DD-r2SCANH run on rhombohedral W2Ca6N6O (space group R-3), at 3 GPa finished: strong-absorption onset (α = 10 μm⁻¹) = 2.844 eV, optical reflectance for 589 nm light = 19.47 %, optical constant n at 589 nm = 2.579, k (589 nm) = 0.000, optical constant n at 193 nm = 2.488, k (193 nm) = 1.220
HISS run on orthorhombic SnPbS2 (space group Amm2), +1% biaxial strain in the (001) plane finished: calculated energy gap = 1.42 eV [experiment: unstrained SnPbS2 (Pnma): optical gap = 1.05 eV]
DFT (r2SCAN) run on monoclinic GaCdAgTe3 (space group Cc) finished: average volume per atom = 32.2 Å^3/atom
DFT (PBEsol) run on tetragonal Li2Tl2SeTe (space group P4mm), on the lattice of K2Li2SeTe finished: calculated energy gap = 0.75 eV
rev-vdW-DF2 run on orthorhombic CrSCl (chromium thiochloride) (space group Pmmn), +0.5% biaxial strain in the (001) plane (remark: doubtful: the gap is so narrow that the bands may be inverted) finished: electron effective mass = 0.38 m₀
DFT (PBEsol) run on tetragonal Zn3BeTe4 (space group I-42m) finished: ΔH_f = -0.38 eV/atom
r2SCAN+rVV10 run on monoclinic Fe2I5Br (space group Cm) finished: total magnetic moment per atom = 1.25 μB/atom
r2SCANh run on gamma-GaSe (space group R3m), +1.5% uniaxial strain along [11-20] finished: calculated energy gap = 1.82 eV [experiment: unstrained GaSe (R3m): band gap = 2.0 eV]